DFT results

[PET-OMAD-S (machine-learned potential)] Hg1 In2 Se2 in R3̄m, rhombohedral (remark: doubtful: it relaxed to a cell whose proportions differ from the given one's by over 8%): mean atomic volume = 30.1 A^3/atom
[MACE-MPA-0 (machine-learned potential)] CuAu-ordered CuInS2 in P-4m2, +3% biaxial strain in the (100) plane: mean atomic volume = 22.8 A^3/atom; vs measured: unstrained CuInS2 (I-42d): volume 21.20 Å³/atom (diffraction)
[r2SCAN] ordered Ga₀.₁₂₅Al₀.₈₇₅N in Cmmm, orthorhombic, -2% equibiaxial strain in (001): mean atomic volume = 8.1 A^3/atom
[WC] In1 Lu3 S6 in R3, rhombohedral: mean atomic volume = 22.9 A^3/atom
[HSE06] Ti4LiCu in Cmmm: mean atomic volume = 15.8 A^3/atom
[PBEsol] ordered Hg₀.₄Zn₀.₆Se₀.₈Te₀.₂ in R3m, rhombohedral, at p = 4 GPa: mean atomic volume = 24.4 A^3/atom
[HSE06] RbIn2 in Imma: mean atomic volume = 34.5 A^3/atom
[r2SCAN] Ac1 O6 Sc1 Te1 in P312, trigonal: mean atomic volume = 14.8 A^3/atom
[SevenNet-l3i5 (machine-learned potential)] Mn2AlGe in I4mm: mean atomic volume = 14.1 A^3/atom
[r2SCAN] Cd2 S1 Se1 Te1 Zn1 in Imm2, orthorhombic: mean atomic volume = 27.4 A^3/atom
[vdW-DF2] P1 Ta1 in I4₁md, tetragonal, +1.6% equibiaxial strain in (001): mean atomic volume = 17.3 A^3/atom
[TPSS] kotulskite (PdTe) in P6₃/mmc, hexagonal, -0.5% equibiaxial strain in (0001): mean atomic volume = 21.5 A^3/atom; vs measured: unstrained PdTe (P63/mmc): volume 21.17 Å³/atom (diffraction)
[PET-MAD-S 1.6 (machine-learned potential)] P1 Zn7 in Fm3̄m, cubic: mean atomic volume = 14.3 A^3/atom
[r2SCAN] cubic SrRuO₃ in Pm3̄m, cubic: mean atomic volume = 12.2 A^3/atom; vs measured: SrRuO3 (Pnma): volume 12.08 Å³/atom (diffraction)
[PET-OMAD-S (machine-learned potential)] Pb1 Se2 in I4/mcm, tetragonal, uniaxial strain ε = -1.5% along [100]: mean atomic volume = 26.1 A^3/atom
[PBEsol] ordered MgS₀.₂₅Se₀.₇₅ in Pmmm, orthorhombic: mean atomic volume = 19.5 A^3/atom